| Compound | Symmetry | System | expt. | Theory | Remark | Volume [Å3/atom] |
|---|---|---|---|---|---|---|
| Mn14FeCo | P4/mmm | - | - | PBEsol | - | 10.3 |
| hexagonal PbAl<sub>2</sub>Mn | P6<sub>3</sub>/mmc | - | - | PBEsol | - | 17.1 |
| trigonal BiIn<sub>2</sub>NiPd | P3m1 | +2.25% biaxial strain in the (10-10) plane | - | PET-OMat-S (machine-learned potential) | - | 21.7 |
| trigonal SnPb<sub>5</sub>Se<sub>6</sub> | P-3m1 | - | - | SevenNet-0 (machine-learned potential) | - | 29.7 |
| monoclinic CoAuNa<sub>2</sub>O<sub>4</sub> | Pm | at 2 GPa | - | PET-OMat-S+D3(BJ) (machine-learned potential) | - | 13.2 |
| cubic PtTa | Pm-3m | - | - | r2SCAN | - | 16.9 |
| tetragonal hafnium titanate (HfTiO<sub>4</sub>) | P-42<sub>1</sub>m | - | - | LDA | - | 11.1 |
| TiV2C2 | R-3m | - | - | PBEsol | - | 10.3 |
| tetragonal AlAgSiSe<sub>4</sub> | I-4 | - | - | AM05 | - | 24.3 |
| orthorhombic Ni<sub>5</sub>RhWTa | Amm2 | - | - | PBEsol | - | 12.1 |
| cubic AlIrNbLi | F-43m | - | - | PBEsol | - | 14.3 |
| monoclinic HgZnCd<sub>4</sub>Se<sub>5</sub>Te | Cm | +1.5% uniaxial strain along [001] | - | PET-OMat-S (machine-learned potential) | - | 30.1 |
| Zn3SSeTe | Imm2 | uniaxially strained by +3% along [010] | - | Stillinger-Weber (force field) | - | 24.1 |
| tetragonal Ga<sub>2</sub>Cu<sub>2</sub>Sr | P4/nmm | - | - | PBEsol | - | 18.4 |
| cubic calcium pyrotantalate (Ca<sub>2</sub>Ta<sub>2</sub>O<sub>7</sub>) | Fd-3m | -1% uniaxial strain along [110] | unstrained Ca2Ta2O7 (Fd-3m): volume = 12.67 Å³/atom (diffraction) | PBEsol | - | 12.8 |
| orthorhombic Cu<sub>3</sub>SbS<sub>4</sub> | Amm2 | Ima2 order | Cu3SbS4 (I-42m): volume = 19.55 Å³/atom (diffraction) | PBEsol | doubtful: a label or description may not fit the structure that was computed | 18.3 |
| hexagonal Cu<sub>2</sub>Au<sub>3</sub>Ba | P6/mmm | - | - | MACE-MPA-0 (machine-learned potential) | - | 20.7 |
| cubic Al<sub>3</sub>Au<sub>8</sub>Mg<sub>4</sub>Si | Pm-3m | - | - | SevenNet-l3i5 (machine-learned potential) | - | 17.2 |
| orthorhombic Cu<sub>5</sub>Hg | Amm2 | - | - | LDA | doubtful: it relaxed to a cell whose proportions differ from the given one's by over 8% | 12.3 |
| tetragonal PtCr<sub>2</sub>WC | P4/mmm | - | - | SevenNet-l3i5 (machine-learned potential) | - | 12.6 |
| orthorhombic hafnium orthosilicate (HfSiO<sub>4</sub>) | Cmmm | -2.4% biaxial strain in the (010) plane | unstrained HfSiO4 (I41/amd): volume = 10.73 Å³/atom (diffraction) | r2SCAN | - | 9.6 |
| monoclinic Ga<sub>4</sub>In<sub>3</sub>P<sub>6</sub>As | Cm | -2.25% biaxial strain in the (100) plane | - | r2SCAN | - | 22.1 |
| NaNbS2 | P-6m2 | - | NaNbS2 (P63/mmc): volume = 17.81 Å³/atom (diffraction) | PBEsol | - | 17.6 |
| alpha-Ta2C | P-3m1 | - | volume = 13.77 Å³/atom (293 K, diffraction) | r2SCAN | - | 13.8 |
| trigonal Ga<sub>3</sub>NAs<sub>2</sub> | P3m1 | - | - | OFR2 | - | 18.6 |
| triclinic GaCd<sub>2</sub>LiSe<sub>3</sub>S | P1 | - | - | PBEsol | - | 24.8 |
| cubic ZnPb<sub>3</sub>Te<sub>4</sub> | P-43m | - | - | GFN1-xTB (tight binding) | - | 40.1 |
| trigonal Mn<sub>6</sub>O | P-31m | - | - | PET-OMat-S (machine-learned potential) | doubtful: it relaxed to a cell whose proportions differ from the given one's by over 8% | 17.0 |
| tetragonal NiFeZr<sub>4</sub> | I422 | - | - | EAM (force field) | doubtful: it relaxed to a cell whose proportions differ from the given one's by over 8% | 17.9 |
| monoclinic C<sub>26</sub>H<sub>16</sub>O<sub>2</sub> | P2<sub>1</sub>/c | at 1.5 GPa | C26H16O2 (P21/c) at ambient pressure: volume = 10.26 Å³/atom (296 K, diffraction) | PET-OMat-S+D3(BJ) (machine-learned potential) | - | 8.9 |
| tetragonal AgNi<sub>3</sub>Al<sub>4</sub> | P-4m2 | +0.8% uniaxial strain along [001] | - | PBEsol | - | 13.2 |
| tetragonal RhTa<sub>4</sub> | I4/m | - | - | PET-MAD-S 1.6 (machine-learned potential) | - | 17.1 |